First-principles data

Compound, Space group, Case, measured, Method, Remark, Result
(100) PbSi2C3 surface, "Imm2, orthorhombic", 4.9 Å thick film, -, DFT (PBE), -, mean distance to the closest neighbouring atom 1.834 Å; distance between the top and bottom atomic planes of the slab 3.886 Å; smallest interatomic separation 1.561 Å
chalcopyrite InCuSe2, "I-42d, tetragonal", -, volume = 24.24 Å³/atom (diffraction), PET-OMat-S (machine-learned potential), -, volume per atom 25.4 Å³/atom
(11-20) PtK2C2 surface, "P-3m1, trigonal", 7.6 Å thick film, -, r2SCAN meta-GGA, -, E_vac − E_VBM 2.61 eV
(110) NbTiC2 surface, "P4/mmm, tetragonal", 8.8 Å thick film, -, DFT (PBE), doubtful: it includes the strain energy of another functional's geometry, surface energy 1.38 J m⁻²
NbTaHfC3, "Imm2, orthorhombic", -, -, PET-OMat-S (machine-learned potential), without LO-TO splitting, ω_max(Γ) 631 cm⁻¹
(0001) NiSi2 surface, "P-3m1, trigonal", 10.6 Å thick film, NiSi2 (Fm-3m): work function = 5.03 eV, DFT (PBE), -, vacuum work function 5.54 eV
ordered Ga0.6Al0.4As0.8Sb0.2, "Cm, monoclinic", "neutral point defect Sb_Ga (site 1 of 3), 30-site supercell", -, DFT (PBE), doubtful, total magnetization of the cell 0.223 μB; maximum local spin moment 0.026 μB
(100) tetragonal WSi2 surface, -, 6.5 Å thick film, WSi2 (I4/mmm): work function = 4.62 eV, optB88-vdW, -, vacuum work function 4.88 eV
(11-20) ordered Mg0.5Zn0.5O surface, "P3m1, trigonal", 6.6 Å thick film, -, DFT (PBE), -, mean distance to the closest neighbouring atom 1.928 Å; distance between the top and bottom atomic planes of the slab 5.037 Å; smallest interatomic separation 1.889 Å
GeHfO4, "P6_3mc, hexagonal", "point defect Bi_Ge, 1-in-6 replacement", -, rSCAN, -, total magnetization of the cell 1 μB; maximum local spin moment 0.229 μB
HgZnSeTe, P3m1, "(11-20) surface, 4.3 Å film", -, r2SCAN meta-GGA, -, EA 3.60 eV
(010) Sn2Sb2Se5 surface, "Cm, monoclinic", 5.9 Å thick film, -, WC, -, E_vac − E_VBM 4.72 eV
Pd3Mg2O8, "P6_3mc, hexagonal", "point defect Ir_Pd, 1-in-6 replacement", -, DFT (PBEsol), doubtful, total magnetization of the cell 1 μB; maximum local spin moment 0.375 μB
NiCdCl4, "C2/m, monoclinic", "atomically thin sheet, 1-layer", -, r²SCAN+rVV10, -, EA 5.18 eV
D023 ZrAl3, I4/mmm, -, -, DFT-LDA, -, density of electronic states g(E) within roughly 0.4 eV on either side of the Fermi level 0.269 states/eV per atom
Cu3Ni2, "C2/m, monoclinic", -, -, EAM (force field), without LO-TO splitting, ω_max(Γ) 267 cm⁻¹
Pb4SO3, -, atomically thin sheet, -, DFT (PBE), -, E_vac − E_VBM 4.11 eV
LaTaN2F2, Cmc21, "(110) surface, 3.7 Å film", -, SevenNet-l3i5 (machine-learned potential), -, surface energy 0.19 J m⁻²
TiMoN2O2, C2/m, "(001) surface, 6.3 Å film", -, DFT (PBEsol), -, EA 5.02 eV
GaAl3As3Sb, Cm, "(010) surface, 4.1 Å film", -, DFT-LDA, -, E_vac − E_VBM 5.57 eV
Sr2SnSbP2, P4mm, -, -, PET-OMat-S (machine-learned potential), -, Voigt–Reuss–Hill shear modulus 22.26 GPa; polycrystalline Young's modulus (Hill) 56.32 GPa; elastic modulus C11 67.97 GPa; elastic modulus C12 38.24 GPa; elastic modulus C13 11.44 GPa; elastic modulus C33 101.6 GPa
Sb2Se3, -, atomically thin sheet, -, WC, -, EA 4.53 eV
(11-20) MoN surface, "P6_3/mmc, hexagonal", 7.1 Å thick film, -, DFT (PBE), -, surface energy 2.29 J m⁻²
(11-20) ordered HgS0.5Te0.5 surface, "R3m, rhombohedral", 6.6 Å thick film, -, DFT (PBE), doubtful: it includes the strain energy of another functional's geometry, surface energy 0.09 J m⁻²
ordered CoGe0.5Si0.5, "P2_1, monoclinic", -, -, DFT (PBEsol), -, a-axis length 4.481 Å; b-axis lattice constant 4.474 Å; c 8.958 Å
(100) AuNaO2 surface, "C2/m, monoclinic", 11.9 Å thick film, -, PBE+D4, -, EA 4.70 eV
Nb5Hf3N8, "Pmm2, orthorhombic", "neutral point defect V_Nb (site 3 of 4), relative to the pure elements, supercell of 32 atoms", -, PET-MAD-S 1.6 (machine-learned potential), -, E_f 2.23 eV
gamma-Zn8Ag5, -, -, -, DFT-LDA, "doubtful: the k-mesh, or the interpolation on it, may be too coarse", density of electronic states g(E) within roughly 0.4 eV on either side of the Fermi level 0.197 states/eV per atom
Al2YLaO6, "R32, rhombohedral", "point defect Cd_Al, 1-in-8 replacement", -, PET-OMat-S (machine-learned potential), -, ΔE_sub 7.18 eV
(110) B2 AgSc surface, "Pm-3m, cubic", 12.2 Å thick film, -, r²SCAN+rVV10, -, calculated E_gap 0.00 eV
alpha-KHF2, I4/mcm, -, formation enthalpy = -928 kJ/mol (tetragonal), r2SCAN meta-GGA, -, formation energy from the elements -2.44 eV atom⁻¹
Si3CGe2, "P3m1, trigonal", "neutral point defect Si_C, 24-site supercell", -, r2SCAN meta-GGA, -, density of electronic states g(E) within roughly 0.4 eV on either side of the Fermi level 0.099 states/eV per atom